Calculated properties

| Formula | Space group | System | Functional | Remark | Result | measured |
|---|---|---|---|---|---|---|
| tetragonal Heusler Rh₂CoSb(100) surface | - | 3.9 Å film | PBEsol+DMFT | - | maximum long-time d-shell magnetic moment in the paramagnetic phase 1.782 μ_B; max. d-shell μ_inst 1.960 μ_B | - |
| Ca₂BiSb(112̄0) surface | No. 160 | 9.8 Å film | r2SCAN+SOC | - | ionization energy 3.76 eV | - |
| Ba₄PdCuZn₂ | No. 187 | - | GGA-PBEsol | - | single-crystal elastic constant C33 21.17 GPa; single-crystal elastic constant C44 4.75 GPa; Poisson's ratio (Hill) 0.325; isotropic aggregate VP 2.333 km/s; polycrystalline transverse sound velocity 1.188 km/s; ΘD (elastic) 120.5 K | - |
| Tl₂HgSiSe₄ | No. 121 | neutral Si_Hg, 32-atom cell | r²SCAN | - | average outward relaxation of the first-neighbor shell around the defect -0.429 Å; max. displacement of host atoms 0.671 Å | - |
| WSnS₄ | No. 164 | neutral V_Sn, 48-atom cell | r2SCAN+D3(BJ) | - | calculated energy separation between the highest filled and lowest empty states 0.000 eV | - |
| In₃AlAsSb₃ | No. 5 | neutral Al_As, 48-atom cell, from the pure elements | GGA-PBEsol | doubtful | E_form 1.91 eV | - |
| CaCo4In6 | I-42m | - | GGA-PBEsol | - | atomic volume 18.9 Å3/atom | - |
| CaMg₂Cu₄(100) surface | No. 140 | 7.7 Å film | SevenNet-0 (machine-learned potential) | - | E_surf 0.80 J/m² | - |
| wolframite-type GaTaO₄ | - | Na_Ga, 1 in 4 | CAM-B3LYP | - | calculated largest energy gap near the Fermi level 3.649 eV; calculated energy separation between the highest filled and lowest empty states 2.463 eV; net spin magnetic moment per cell 2 μ_B; largest local magnetic moment (spin contribution) 0.496 μ_B | undoped GaTaO4 (P2/c): band gap 4.61 eV (powder, diffuse reflectance) |
| Mg2NiS4 | Cmmm | - | HSE | doubtful: it includes the strain energy of another functional's geometry | formation enthalpy -0.93 eV per atom | - |
| PdAl2 | Fm-3m | Pt substituting for Al, 1 in 32 | r²SCAN | doubtful | electronic DOS in a window of about ±0.4 eV centered on the Fermi energy 0.359 states/eV per atom | - |
| paramelaconite (Cu₄O₃) | - | Ge_Cu (4-fold site), 1 in 16 | r²SCAN | - | electronic DOS in a window of about ±0.4 eV centered on the Fermi energy 0.209 states/eV per atom; degree of spin polarisation around EF -54.11 %; net spin magnetic moment per cell 5.031 μ_B; largest local magnetic moment (spin contribution) 0.556 μ_B | - |
| SrTiO₃(010) surface | No. 11 | 7.7 Å film | HSE | - | ionization energy 6.24 eV | SrTiO3 (cubic perovskite, Pm-3m): ionisation energy 7.5 eV ((001) face, photoelectron spectroscopy) |
| Ti₅GaSb₂(101) surface | No. 140 | 6.9 Å film | GGA-PBEsol | - | E_surf 1.81 J/m² | - |
| Co₄SiGe | No. 26 | neutral Ge_Co (next to 8 Co, 2 Ge and 3 Si), 24-atom cell | GGA-PBEsol | - | electronic DOS in a window of about ±0.4 eV centered on the Fermi energy 0.894 states/eV per atom; degree of spin polarisation around EF -14.21 %; net spin magnetic moment per cell 4.567 μ_B; largest local magnetic moment (spin contribution) 0.737 μ_B | - |
| ZnCd₄SeSTe₃ | No. 8 | - | PET-OMat-S (machine-learned potential) | - | atomic volume 31.3 Å3/atom | - |
| CoNiInSb | P21 | (100) surface, 14.6 Å film | HSE12s | doubtful: it includes the strain energy of another functional's geometry | E_surf 0.60 J/m² | - |
| TiNi₄Au | No. 216 | neutral V_Ni, 24-atom cell, from the pure elements | HSE | doubtful: it includes the strain energy of another functional's geometry | E_form 1.19 eV | - |
| PbSnSe₂ | No. 10 | P_Se (site 4 of 4), 1 in 16 | GGA-PBEsol | doubtful | ΔE_sub 1.16 eV | - |
| Ti₃GaC(110) surface | No. 12 | 11.8 Å film | r²SCAN | - | mean distance to the closest neighbouring atom 2.142 Å; slab thickness between the outermost nuclei 11.00 Å; shortest interatomic contact 1.965 Å | - |
| hexagonal La2O2S | P-3m1 | (11-20) surface, 6.0 Å film | HSE06@PBE | - | calculated VBM–CBM gap 3.35 eV | - |
| CoPt₂ | No. 139 | - | PBEsol+DMFT | - | maximum long-time d-shell magnetic moment in the paramagnetic phase 1.432 μ_B; max. d-shell μ_inst 1.849 μ_B; effective mass enhancement 2.700 | - |
| Hf₂TiTe₆ | No. 12 | atomically thin sheet, 1 layer | r²SCAN | - | workfunction 4.87 eV | - |
| LaTlSeTe(112̄0) surface | No. 160 | 6.7 Å film | HSE | - | calculated minimum direct band gap 1.895 eV | - |
| GeSb₃Se₆ | No. 1 | - | rVV10 | - | electronic DOS in a window of about ±0.4 eV centered on the Fermi energy 0.457 states/eV per atom | - |
| InSiTe3 | P-31m | - | TASK | - | calculated largest energy gap near the Fermi level 1.037 eV; calculated energy separation between the highest filled and lowest empty states 1.037 eV | - |
| Ta₃In | No. 123 | - | r²SCAN | - | electronic DOS in a window of about ±0.4 eV centered on the Fermi energy 0.538 states/eV per atom; polycrystalline shear modulus in the Voigt-Reuss-Hill approximation 82.40 GPa; Young's modulus (Voigt–Reuss–Hill average) 212.6 GPa; single-crystal elastic constant C11 257.3 GPa; single-crystal elastic constant C12 145.2 GPa; single-crystal elastic constant C13 122.2 GPa | - |
| HfPd₅Cu₂ | No. 12 | neutral V_Pd (next to 4 Hf and 8 Pd), 32-atom cell | r²SCAN | - | electronic DOS in a window of about ±0.4 eV centered on the Fermi energy 0.288 states/eV per atom | - |
| BaCa₂Br₆(112̄0) surface | No. 162 | 3.7 Å film | HSE | - | ionization energy 7.51 eV | - |
| Y₂PtAl(110) surface | No. 123 | 5.0 Å film | GGA-PBEsol | - | electronic DOS in a window of about ±0.2 eV centered on the Fermi energy 1.345 states/eV per atom | - |
| CaSnO3 | R-3 | Co substituting for Ca, 1 in 8 | r²SCAN | - | net spin magnetic moment per cell 3 μ_B; largest local magnetic moment (spin contribution) 2.635 μ_B | - |
| Ti₂RhC(112̄0) surface | No. 166 | 7.4 Å film | r2SCAN+SOC | doubtful: it includes the strain energy of another functional's geometry | E_surf 2.46 J/m² | - |